Computed values

PET-OMat-S (machine-learned potential) gives HfSn$_{7}$B$_{4}$N$_{4}$ (No. 8) a cell volume per atom of 17.2 Å3/atom.
PET-OMat-S (machine-learned potential) predicts that Fe$_{5}$Co$_{4}$Ge (iron cobalt germanide) (No. 12) has a cell volume per atom of 11.6 Å3/atom.
MACE-MPA-0 (machine-learned potential) gives Ba2CaSnTe4 (P2/m) a cell volume per atom of 38.3 Å3/atom.
PET-OMAD-S (machine-learned potential) gives MgHg3Te4 (R3m) a cell volume per atom of 34.3 Å3/atom.
DFT (r2SCAN) gives MgZn$_{5}$B$_{2}$N$_{6}$ (No. 139) a cell volume per atom of 10.4 Å3/atom.
BEEF-vdW predicts that HfGaAl$_{2}$ intermetallic (No. 69) has a cell volume per atom of 17.4 Å3/atom.
DFT (PBEsol) predicts that Sr$_{2}$IrO$_{4}$ (strontium iridium oxide) (No. 139) (remark: doubtful) has a cell volume per atom of 13.6 Å3/atom. Measurements on Sr2IrO4 (I41/acd) find a volume of 13.89 Å³/atom (diffraction).
MACE-MPA-0 (machine-learned potential) gives LaAl$_{2}$C$_{2}$ (lanthanum aluminum carbide) (No. 164) a cell volume per atom of 14.1 Å3/atom.